First-principles data

compound, space group, system, method, remark, result, experiment
lithium aluminium hydride (LiAlH4), I4_1/a, -, PET-MAD-S 1.6 (machine-learned potential), without LO-TO splitting, highest zone-center phonon 1803 cm⁻¹, LiAlH4 (P21/c): highest zone-centre phonon = 1837 cm⁻¹ (Raman)
ScAlN2, Cm, -1% biaxial strain in the (010) plane, PBEsol, -, calculated band gap 3.17 eV, -
cadmium fluoride (CdF2), P4_2/mnm, +1.2% biaxial strain in the (001) plane, PBEsol, doubtful, hole mass (harmonic mean over directions) 2.360 m_e, -
hexagonal InGaO3, -, -, PBEsol, -, shear modulus (Hill average) 76.24 GPa; Young's modulus (Hill average) 201.2 GPa; elastic constant C11 278.9 GPa; elastic constant C12 152.6 GPa; elastic constant C13 133.6 GPa, -
TaNbW2S8, P1, -3% biaxial strain in the (100) plane, PBE+D3(BJ), doubtful: it relaxed to a cell whose proportions differ from the given one's by over 8%, "density of states within about 0.4 eV of the Fermi level 0.433 states/eV per atom; energy relative to the unstrained cell 28.37 meV/atom; mean in-plane stress, positive in tension -8.684 GPa", -
Ru3Co2Ga5, R-3m, "+3% biaxial strain in the (0001) plane, other dimensions held", LDA, doubtful, density of states within about 0.2 eV of the Fermi level 0.667 states/eV per atom, -
ordered InGa0.5Al0.5Se3, Cm, -, PBEsol, -, volume 27.7 Å³ per atom, -
CuCr4FeS8, F-43m, -, PBEsol, -, density of states within about 0.4 eV of the Fermi level 0.347 states/eV per atom; spin polarisation near the Fermi level 72.57 %; largest spin moment on one atom 2.912 μB, "ordered moment = 3.06 μB (powder, for Fe, neutron diffraction)"
ordered Si0.5Sn0.5, Cm, "+1.5% uniaxial strain along [010], other dimensions held", PBE+SOC, -, density of states within about 0.2 eV of the Fermi level 0.064 states/eV per atom, -
SiSSe, P3m1, -, PBE+D3(BJ), -, density 3.985 g/cm³; mean distance to the nearest neighbour 2.375 Å; lattice constant a 3.375 Å; lattice constant c 5.876 Å; mean distance from the Si site to its 6 nearest neighbours 2.389 Å, "SiSSe (phase not stated): density = 2.67 g/cm³ (orthorhombic, shock-synthesised, X-ray density)"
Zr3Ti4N7, R3m, -, PBE, -, lattice constant a 3.119 Å; lattice constant c 53.33 Å; density 6.244 g/cm³; mean distance to the nearest neighbour 2.189 Å; shortest distance from Zr to its first shell of neighbours 2.259 Å; longest distance from Zr to its first shell of neighbours 2.265 Å, -
monoclinic sodium hydroxide, P2_1/m, -1% biaxial strain in the (001) plane, PBE, doubtful, hole mass (harmonic mean over directions) 1.383 m_e, -